Simulation summary

yttrium monocarbide (YC) (space group Cmcm, orthorhombic) was studied in r2SCAN, where its a-axis lattice constant equals 3.394 Å, its unit cell dimension b equals 12.96 Å, its unit-cell parameter c equals 2.938 Å, its volumetric mass density equals 5.186 g/cc, its mean nearest-neighbour (NN) spacing equals 2.092 Å and its shortest Y–X distance (X any atom) equals 2.512 Å.
ZrTaSTe3 (space group P3m1, trigonal) was studied in rVV10 (remark: without LO-TO splitting), where its highest optical phonon frequency at Γ equals 276 1/cm.
Within r2SCAN, Ga4SSe5 (space group C2/m, monoclinic) is found to have a V/N of 22 Å³ per atom.
Within BLYP, HfTa3Cr4 (space group P4/mmm, tetragonal) (remark: doubtful: it includes the strain energy of another functional's geometry) is found to have a ΔH_f of 0.1 eV atom⁻¹.
Within HSE06, Mo2IrAg2Pt3 (space group Pmm2, orthorhombic) (uniaxial strain ∥ [001]: -1%) is found to have a V/N of 15 Å³ per atom.
Within rev-vdW-DF2, TiZrSnSe6 (space group P312) is found to have a wavenumber of the lowest-lying optical phonon at the Brillouin zone centre (negative if imaginary) of 37.26 1/cm.
IrN2 (space group P21/c) (-1.5% biaxial strain in the (100) plane) was studied in PET-MAD-S 1.6 (machine-learned potential), where its V/N equals 9 Å³ per atom.
W4Ni (space group I4/m) was studied in PBEsol, where its ΔH_f equals 0.2 eV atom⁻¹.
Within MS2, ScAg3As2O8 (space group C2/m, monoclinic) (under biaxial strain of +2.4% in the (100) plane) (remark: doubtful) is found to have a harmonic mean of the directional hole effective masses of 3.924 m₀.
TiRu2Pt (space group P4/mmm, tetragonal) was studied in PET-OMat-S (machine-learned potential), where its bulk modulus B equals 238 GPa.
Within SOGGA11, Ni4InSn2Sb (space group I4/mmm, tetragonal) is found to have a ΔH_f of -0.1 eV atom⁻¹.
Within HSE06, BiCo2F9 (space group P321, trigonal) is found to have a net magnetization of 0.7 Bohr magnetons per atom.
Ga5AlP2As4 (space group Pmm2, orthorhombic) (+1.8% [010]/[001] shear strain) was studied in r2SCAN, where its theoretical lowest direct bandgap equals 1.504 eV.
Within r2SCAN, Mo (space group Im-3m) (-2.4% uniaxial strain along [001]) is found to have a V/N of 15 Å³ per atom. When unstrained Mo (Im-3m) is measured, the volume is 15.58 Å³/atom (diffraction).
Within HSE06, Ag2InGaTe4 (space group I-42m, tetragonal) is found to have a theoretical lowest direct bandgap of 0.629 eV and a harmonic mean of the directional hole effective masses of 0.176 m₀. In experiments on AgGa0.5In0.5Te2 (alloy, I-42d), the band gap is 1.12 eV (film, 295 K, optical absorption edge).
Within TASK, In4Al2NAs5 (space group P3m1) (at 4.5 GPa) (remark: doubtful: so small a gap may close between the k-points) is found to have a median of the optical transition energies of 5.111 eV.
LaScAl2O6 (space group Imm2, orthorhombic) was studied in MACE-MPA-0 (machine-learned potential), where its V/N equals 11 Å³ per atom.
Within PBEsol, Ti2Co3Al (space group P4/mmm) (-2.25% biaxial strain in the (001) plane) is found to have an a-axis lattice constant of 2.840 Å, a unit-cell parameter c of 8.976 Å, a volumetric mass density of 6.868 g/cc, a mean nearest-neighbour (NN) spacing of 2.497 Å, a shortest Al–neighbor distance in the first coordination shell of 2.490 Å and a d_max from Al to its first coordination shell of 2.490 Å.
Within PET-OMat-S (machine-learned potential), CZTS (Cu2ZnSnS4) (space group I-4, tetragonal) (under biaxial strain of +1.6% in the (110) plane) is found to have an E(ε) − E(0) of 4.008 meV atom⁻¹ and a mean in-plane stress σ_∥ (positive = tensile) of 1.939 GPa.
Within HSE06, Ni4Co2AuIn3 (space group Pm, monoclinic) (under biaxial strain of +0.75% in the (001) plane) (remark: doubtful) is found to have a V/N of 16 Å³ per atom.
zirconium titanate (ZrTiO4) (space group P2/c, monoclinic) was studied in r2SCAN, where its shortest O–neighbor distance in the first coordination shell equals 1.853 Å and its d_max from O to its first coordination shell equals 1.950 Å.
ScAuP2Se6 (space group P-31c) was studied in r2SCAN-L, where its harmonic mean of the directional hole effective masses equals 1.079 m₀.
Pd5TlSb (space group P4/mmm) was studied in PET-OMAD-S (machine-learned potential), where its bulk modulus B equals 147 GPa.
Y2GeC (space group P63/mmc, hexagonal) was studied in r2SCAN, where its volumetric mass density equals 5.210 g/cc, its mean nearest-neighbour (NN) spacing equals 2.649 Å, its a-axis lattice constant equals 3.602 Å, its unit-cell parameter c equals 14.89 Å and its mean Ge-site bond distance (CN = 12) equals 3.377 Å.